Rb2LaNb2O7Cl (P4/mmm): calculated and measured properties

Lattice constant c
- calculated, r²SCAN: 15.07 Å
- measured: 14.91 Å (diffraction)

Volume
- calculated, r²SCAN: 17.51 Å³/atom
- calculated, r2SCAN+rVV10: 17.21 Å³/atom
- calculated, PBE0: 17.54 Å³/atom
- measured: 17.33 Å³/atom (diffraction)

Lattice constant a
- calculated, r²SCAN: 3.886 Å
- measured: 3.887 Å (diffraction)